Q: What does r2SCAN, at 300 K with vibrations give for half-Heusler TaRuSb?
A: The volume at 300 K with vibrations by r2SCAN is 19.53 Å³ per atom.

Task: estimate the r2SCAN, at 300 K with vibrations result for ThPtSi (I41md).
Answer: volume at 300 K with vibrations by r2SCAN 21.53 Å³ per atom

Task: estimate the r2SCAN, at 300 K with vibrations result for Li2BiSe2Br (P-3m1).
Answer: volume at 300 K with vibrations by r2SCAN 24.37 Å³ per atom

Q: What does r2SCAN, at 300 K with vibrations give for NdGd(BO3)2 (P21/m)?
A: The volume at 300 K with vibrations by r2SCAN is 11.60 Å³ per atom.

Q: What does r2SCAN+rVV10, at 300 K with vibrations give for AcTeBr (P4/nmm)?
A: The volume at 300 K with vibrations by r2SCAN is 33.41 Å³ per atom.

Task: estimate the r2SCAN, at 300 K with vibrations result for Eu3ErGa2 (Pmc21).
Answer: volume at 300 K with vibrations by r2SCAN 29.32 Å³ per atom

Measurements on InS (Pnnm) find a volume of 23.29 Å³/atom (diffraction).
Task: estimate the r2SCAN, at 300 K with vibrations result for InS (Pnnm).
Answer: volume at 300 K with vibrations by r2SCAN 25.03 Å³ per atom

Experiment gives Rb4OBr2 (I4/mmm) a volume of 36.52 Å³/atom (diffraction).
Q: What does r2SCAN, at 300 K with vibrations give for Rb4OBr2 (I4/mmm)?
A: The volume at 300 K with vibrations by r2SCAN is 37.98 Å³ per atom.

In the lab, Ta2C (P-3m1) shows a volume of 13.77 Å³/atom (293 K, diffraction).
Q: What does r2SCAN, at 300 K with vibrations give for anti-CdI2-type tantalum hemicarbide?
A: The volume at 300 K with vibrations by r2SCAN is 13.89 Å³ per atom.

Experimentally, Ag3Sn (Pmmn) has a volume of 18.49 Å³/atom (diffraction).
Q: What does r2SCAN, at 300 K with vibrations give for epsilon-Ag3Sn?
A: The volume at 300 K with vibrations by r2SCAN is 19.23 Å³ per atom.

As measured, KInS2 (C2/c) has a volume of 27.91 Å³/atom (diffraction).
Q: What does r2SCAN, at 300 K with vibrations give for TlSe-type KInS2?
A: The volume at 300 K with vibrations by r2SCAN is 26.25 Å³ per atom.

In the lab, K2Te (Fm-3m) shows a volume of 46.50 Å³/atom (diffraction).
Task: estimate the r2SCAN+rVV10, at 300 K with vibrations result for K2Te (Fm-3m).
Answer: volume at 300 K with vibrations by r2SCAN 45.66 Å³ per atom

Measurements on Ho6WO12 (R-3) find a volume of 13.48 Å³/atom (diffraction).
Task: estimate the r2SCAN, at 300 K with vibrations result for Ho6WO12 (R-3).
Answer: volume at 300 K with vibrations by r2SCAN 13.35 Å³ per atom

When CuInO2 (R-3m) is measured, the volume is 13.60 Å³/atom (diffraction).
Task: estimate the r2SCAN, at 300 K with vibrations result for 2H-copper indium oxide.
Answer: volume at 300 K with vibrations by r2SCAN 13.78 Å³ per atom

As measured, LaSb (Fm-3m) has a volume of 34.17 Å³/atom (diffraction).
Task: estimate the r2SCAN+rVV10, at 300 K with vibrations result for rock-salt LaSb (Fm-3m).
Answer: volume at 300 K with vibrations by r2SCAN 35.15 Å³ per atom

In experiments on Sr2MgSi2O7 (P-421m), the volume is 13.81 Å³/atom (293 K, diffraction).
Q: What does r2SCAN, at 300 K with vibrations give for Sr-åkermanite (Sr2MgSi2O7) (P-421m)?
A: The volume at 300 K with vibrations by r2SCAN is 13.99 Å³ per atom.